According to PET-OMAD-S (machine-learned potential), BaInAlGe2 [P3m1] has a C44 of 16.86 GPa, a Poisson's ratio (Voigt–Reuss–Hill average) of 0.302, a polycrystalline longitudinal elastic wave velocity vl of 3.746 km/s, an isotropic aggregate VS of 1.994 km/s and a Debye temperature (elastic) of 223.5 K. According to DFT-HSE06, ZrPbPtS6 [P3m1] (on the lattice of ZrSnPtS6) has a computed minimum vertical band gap of 1.631 eV. According to vdW-DF-cx, Mg4S3Te [Cm] has an electron band mass of 0.25 mₑ. According to r2SCAN+D3(BJ), La2TeSeCl2 [Pmm2] has a highest phonon frequency at q = 0 for the cell used in the calculation of 213.9 1/cm. At the DFT (LDA) level, Ga5AlN4As2 [P3m1] (remark: doubtful: it includes the strain energy of another functional's geometry) shows a formation energy of -0.41 eV/atom. Experimentally, unstrained MnCo2Si (Heusler, Fm-3m) has an ordered moment of 3.57 μB (for Mn). At the WC level, Heusler MnCo2Si [Fm-3m] (+1.5% biaxial strain in the (110) plane) shows a density of states within about 0.2 eV of the Fermi energy of 0.316 states/eV per atom, an average Fermi velocity of 4.959 10⁵ m/s, an electron spin polarization in an energy window around EF of 99.42 % and a largest atomic spin magnetic moment of 2.900 μ_B. According to r2SCAN0, Li2MgCdBiSb [Pmm2] has a cell volume per atom of 25.1 Å³ per atom. According to DFT-r2SCAN, FeRhCoSi [F-43m] has a cell volume per atom of 12.2 Å³ per atom. At the r2SCAN+rVV10 level, CsRb2MnO4 [I-4] shows a magnetic moment of 0.25 μB/atom. According to DFT (LDA), stannite Cu2CdSiTe4 [I-42m] has a formation energy of -0.10 eV/atom. According to DFT-HSE06, Ga3AlP3N [Pmm2] has a computed E_gap of 0.61 eV. According to MACE-MPA-0 (machine-learned potential), ordered Ga0.4Al0.6P0.2Sb0.8 [R3m] ([0001], [11-20] shear strain component = +4.5%) has a lowest Γ-point phonon frequency excluding acoustic modes (imaginary reported as negative) of 34.12 1/cm. At the AM05 level, ScCoAl5 [P4/mmm] shows a density of states within about 0.2 eV of the Fermi energy of 0.320 states/eV per atom. At the EAM (force field) level, Cu2Au2Ag [C2/c] (-0.75% biaxial strain in the (001) plane) shows a lowest Γ-point phonon frequency excluding acoustic modes (imaginary reported as negative) of 45.31 1/cm. According to AM05, ordered MgS0.25Se0.75 [Amm2] has a computed E_gap of 2.65 eV. According to EAM (force field), WTaMo4 [Cmmm] has a cell volume per atom of 16.0 Å³ per atom. At the MS1 level, Au2CdSiTe4 [I-42m] shows a formation energy of -0.14 eV/atom. Measurements on unstrained SrO (Fm-3m) find a volume of 14.99 Å³/atom (diffraction). According to mBEEF, rocksalt SrO (+2.25% [001] uniaxial strain) has a cell volume per atom of 17.7 Å³ per atom. According to DFT (LDA), CdSiN2 [I-42d] (remark: without LO-TO splitting) has a highest-frequency Γ mode without LO–TO splitting of 911 1/cm. According to DFT-r2SCAN, Mg2CdTeSe2 [Cc] has a computed E_gap of 2.26 eV. According to DFT-PBEsol, Ta3Be2 [P4/mbm] has a lowest Γ-point phonon frequency excluding acoustic modes (imaginary reported as negative) of 107.4 1/cm. At the r2SCAN+rVV10 level, Ti2GaC [R-3m] shows a formation energy of -0.86 eV/atom. According to DFT-PBEsol, NbPtSi2 [P4/nmm] (cell parameters taken from NbNiSi2) (remark: without LO-TO splitting) has a highest-frequency Γ mode without LO–TO splitting of 419 1/cm. At the DFT-PBEsol level, Ra2MgF6 [I4/mmm] shows an electron band mass of 0.40 mₑ. At the MACE-MPA-0+D3(BJ) (machine-learned potential) level, Ca4N2ClI [P-6m2] shows a lowest Γ-point phonon frequency excluding acoustic modes (imaginary reported as negative) of 64.34 1/cm. At the EAM (force field) level, Zr2PdCu3Al2 [P3m1] shows a lowest Γ-point phonon frequency excluding acoustic modes (imaginary reported as negative) of 80.01 1/cm. According to DFT-PBEsol, ordered Ba0.5Ca0.5Y2O4 [F-43m] has an electron band mass of 0.45 mₑ. According to MACE-MPA-0+D3(BJ) (machine-learned potential), ordered Cd0.6Zn0.2Hg0.2Se0.6Te0.4 [Cm] has a modulus of rigidity (Hill average) of 13.26 GPa, a Young's modulus (Voigt–Reuss–Hill average) of 36.15 GPa, a highest phonon frequency at q = 0 for the cell used in the calculation of 196.2 1/cm, an enthalpy of mixing ΔH_mix from the Cm end members Cd3Zn2Se3Te2 and Cd3Hg2Se3Te2 of -1.789 meV per atom, a Poisson's ratio (Voigt–Reuss–Hill average) of 0.364 and a polycrystalline longitudinal elastic wave velocity vl of 3.188 km/s. At the mBEEF level, YWO4 [Cmmm] (cell parameters taken from ScWO4) shows a computed E_gap of 0.00 eV. According to optPBE-vdW, Ge3Si5 [R3m] (-0.8% uniaxial strain along [0001]) has a cell volume per atom of 21.6 Å³ per atom. According to DFT (LDA), MgGeAs2 [I-42d] has a cell volume per atom of 23.9 Å³ per atom. According to DFT-r2SCAN, Sc2InYN4 [Cmmm] (remark: without LO-TO splitting) has a highest-frequency Γ mode without LO–TO splitting of 637 1/cm.